orthorhombic GeS (space group Pnma), two-dimensional crystal, 3-layer / rev-vdW-DF2 / calculated lowest direct bandgap 1.326 eV [measured: bulk GeS (Pnma): smallest direct gap = 1.6 eV (single crystal, room-temperature absorption)]
monoclinic VZr₂HfSe₈ (space group C2/m), two-dimensional crystal, 2-layer / PBE+D3(BJ) / work function Φ 5.47 eV
rhombohedral Al₂GaInO₆ (space group R3), point defect Liᵢ⁰, 40-atom cell, μi = μi(pure element) / DFT (PBEsol) / formation energy 0.86 eV
monoclinic Al₃P₂As (space group Cm) / DFT (PBE) / harmonic average of the effective mass of holes over crystal directions 0.378 m_e
rock salt SiC, (001) surface plane, film 12.2 angstroms in thickness / DFT (PBE) / work function Φ 4.58 eV [measured: SiC (phase not stated): work function = 3.5 eV (effective Richardson value, thermionic emission)]
tetragonal Rh₂LiSi₂ (space group P4/mbm), point defect Sb_{Si}, 1 out of 12 / r2SCAN meta-GGA / density of states within about 0.4 eV of the Fermi energy 0.263 states/eV per atom
TiSi (space group Cmmm) / DFT (PBEsol) (remark: doubtful) / Fermi-surface average of vF 4.550 10⁵ m/s
SnSi2 (space group Imm2), (010) surface, 6.1 Å film, hydrogen-capped / DFT (PBEsol) / E_vac − E_CBM 3.77 eV
monoclinic Al₆P₃As₂Sb (space group C2) / DFT (PBEsol) / cell parameter a 12.64 Å / lattice constant b 5.651 Å / unit cell dimension c 8.000 Å / crystallographic density Dx 3.224 g/cm3 / average nearest-neighbor distance 2.421 Å / lattice parameter β (conventional cell) 108.5 °
rhombohedral SiGe₅N₈ (space group R3̄m) / DFT (PBE) / orientationally averaged electronic relative permittivity εr,∞ 6.723
YTaBr4Cl4 (space group P2) / PBE+D3(BJ) / mean Cl NN distance 2.382 Å / mean Br NN distance 2.572 Å
GaP, (0001) slab, approx. thickness 13 Å, B instead of the outermost Ga / DFT (PBE) / average nearest-neighbor distance 2.263 Å / z_max − z_min of the atomic positions 8.575 Å / distance from a substituted site to the nearest host atom in the film 2.242 Å
Pb₂Ge₂SSe₂Te, two-dimensional crystal / DFT (PBEsol) (remark: doubtful: the cell and its end members may not have kept one structure) / mixing enthalpy ΔH_mix with respect to Pb₄SSe₂Te and Ge₄SSe₂Te in the same 2D structure 68.33 meV per atom
VMn7CN (space group P4/mmm) / DFT-LDA (remark: doubtful) / density of states within about 0.4 eV of the Fermi energy 0.982 states/eV per atom / electron spin polarization in an energy window around EF 22.59 % / maximum site-projected spin moment 2.353 μ_B / ΔE_mix vs. P4/mmm VMn₇N₂ and P4/mmm VMn₇C₂ 14.14 meV per atom
orthorhombic BiScO₂Se (space group Cmcm) / DFT (PBEsol) / average bond length from Sc to its 4 closest atoms 2.056 Å
Ga2AlP3 (space group P3m1), Ge substituting for Ga (site 1 of 2), 1 in 8 / DFT (PBEsol) / cell parameter a 3.863 Å / unit cell dimension c 9.412 Å / doped-site bond distance d_avg, averaged over the 4 nearest neighbours 2.395 Å / atomic volume change ΔΩ/Ω0 0.259 %
rhombohedral Al₂Ga₂PAs₃ (space group R3m), (112̄0) surface plane, film 7.9 angstroms in thickness / DFT-LDA / calculated energy band gap 1.02 eV
monoclinic Zn₃Mg₂O₅ (space group Cm) / PBE+D3(BJ) (remark: doubtful: the cell isn't fully relaxed) / harmonic average of the effective mass of holes over crystal directions 0.699 m_e
Li3AlGa2S6 (space group C2), sheet, 1 layer / r2SCAN+D3(BJ)-ATM / VBM depth below vacuum 7.30 eV
Pb2SeS (space group P4/mmm) / DFT-LDA / volume 26.2 Å³/atom
rhombohedral Ti₃La₄O₁₂ (space group R3̄), point defect Zr_{La} (6-fold site), 1 out of 8 / DFT (PBE) (remark: doubtful) / net spin magnetic moment per cell 1 μ_B / maximum site-projected spin moment 0.250 μ_B
trigonal Ga₂PAs (space group P3m1), (112̄0) surface plane, film 5.9 angstroms in thickness / revPBE / surface formation energy 0.50 J/m2
rhombohedral Ca₂NI (space group R3̄m), (112̄0) surface plane, film 3.8 angstroms in thickness / DFT (PBE) (remark: doubtful: it includes the strain energy of another functional's geometry) / surface formation energy 0.33 J/m2
BaSi (space group Cmcm), (100) surface, 12.3 Å film / DFT (PBEsol) / work function Φ 2.98 eV
orthorhombic Li₂Ge₂O₅ (space group Ccc2) / WC (remark: doubtful: it includes the strain energy of another functional's geometry) / heat of formation -1.76 eV/atom
HgMg4Te5 (space group I-4), (100) surface, 5.1 Å film / RPBE / calculated energy band gap 2.06 eV
GeSi2C2Sn (space group P3m1), (11-20) surface, 3.5 Å film / DFT-LDA / E_vac − E_CBM 4.33 eV
trigonal AlGa₂N₃ (space group P3m1), point defect V_{N}⁰ (site 2 of 6), 48-atom cell, μi = μi(pure element) / MACE-MPA-0 (machine-learned potential) / formation energy 5.52 eV
monoclinic ZrLa₂BaO₆ (space group P2₁/c) / DFT (PBEsol) (remark: without LO-TO splitting) / highest phonon wavenumber at q = 0 (without LO–TO splitting) 673 1/cm
monoclinic Sn₂Pb₂Ga (space group P2/c), (100) surface plane, film 6.1 angstroms in thickness / DFT-LDA / work function Φ 3.79 eV
HfZrTi2N2 (space group Cmmm), (100) surface, 7.0 Å film / DFT (PBEsol) / surface formation energy 2.23 J/m2
trigonal W₂SSe₂Te (space group P3m1), point defect V_{Se}⁰ (site 1 of 2), 24-atom cell, μi = μi(pure element) / r2SCAN+D3(BJ) / formation energy 3.20 eV